Computed values

Calculations on La2OSeF2 (R-3m) with r2SCAN yield a gap slope with pressure of 27.7 meV/GPa, a calculated gap slope with log volume of -2.70 eV, a calculated least direct gap slope with log volume of -3.60 eV and a hydrostatic bulk modulus of 97.3 GPa.
Calculations on β-P2Zn with r2SCAN yield a gap slope with pressure of 5.4 meV/GPa, a calculated gap slope with log volume of -0.41 eV, a calculated least direct gap slope with log volume of -0.41 eV and a hydrostatic bulk modulus of 75.6 GPa. In the lab, P2Zn (P21/c) shows a bulk modulus of 64.5 GPa (single crystal, ultrasonic velocities).
With r²SCAN+U, we obtain for Ba3Mn2TiO9 (P63/mmc) a gap slope with pressure of 27.7 meV/GPa, a calculated gap slope with log volume of -4.14 eV, a calculated least direct gap slope with log volume of -4.14 eV, a log moment slope with log volume of 0.45 and a hydrostatic bulk modulus of 150 GPa.
With r2SCAN, we obtain for Ba3ZnIr2O9 (P63/mmc) a gap slope with pressure of -8.4 meV/GPa, a calculated gap slope with log volume of 1.04 eV, a calculated least direct gap slope with log volume of 1.22 eV, a log moment slope with log volume of 0.57 and a hydrostatic bulk modulus of 124 GPa.
Calculations on tetragonal Ba5Bi2OSe (P4/mmm, No. 123) with r²SCAN+rVV10 yield a gap slope with pressure of -47.3 meV/GPa, a calculated gap slope with log volume of 1.73 eV, a calculated least direct gap slope with log volume of 1.73 eV and a hydrostatic bulk modulus of 36.5 GPa.
With r2SCAN, we obtain for grossite Al4CaO7 a gap slope with pressure of 43.1 meV/GPa, a calculated gap slope with log volume of -5.34 eV, a calculated least direct gap slope with log volume of -5.00 eV and a hydrostatic bulk modulus of 124 GPa. Measurements on it find a bulk modulus of 123 GPa (single crystal, high-pressure synchrotron single-crystal X-ray diffraction).
Calculations on rhombohedral Fe3NbO24P6V2 (R3, No. 146) with r²SCAN+U yield a gap slope with pressure of -16.7 meV/GPa, a calculated gap slope with log volume of 2.28 eV, a calculated least direct gap slope with log volume of 2.19 eV, a log moment slope with log volume of 0.17 and a hydrostatic bulk modulus of 136 GPa.
Calculations on t-AlF3 with r2SCAN yield a gap slope with pressure of 60.7 meV/GPa, a calculated gap slope with log volume of -7.21 eV, a calculated least direct gap slope with log volume of -7.21 eV and a hydrostatic bulk modulus of 119 GPa. Experiment gives AlF3 (R-3c) a bulk modulus of 53.06 GPa (powder, 295 K, diamond-anvil X-ray diffraction).
With r2SCAN, we obtain for SrIrF6 (P-1) a gap slope with pressure of -20.0 meV/GPa, a calculated gap slope with log volume of 1.03 eV, a calculated least direct gap slope with log volume of 0.54 eV, a log moment slope with log volume of 0.02 and a hydrostatic bulk modulus of 51.5 GPa.
With r²SCAN+rVV10, we obtain for tetragonal AlInTe4Zn (I-4, No. 82) a gap slope with pressure of -83.5 meV/GPa, a calculated gap slope with log volume of 2.83 eV, a calculated least direct gap slope with log volume of -1.61 eV and a hydrostatic bulk modulus of 33.9 GPa.
With r²SCAN+U, we obtain for CrAsO4 (Imma) a gap slope with pressure of 24.3 meV/GPa, a calculated gap slope with log volume of -2.49 eV, a log moment slope with log volume of 0.13 and a hydrostatic bulk modulus of 102 GPa.
With r²SCAN+rVV10, we obtain for monoclinic C6H10Cl6O2 (P2_1/c, No. 14) a gap slope with pressure of 26.5 meV/GPa, a calculated gap slope with log volume of -0.28 eV, a calculated least direct gap slope with log volume of -0.10 eV and a hydrostatic bulk modulus of 10.5 GPa.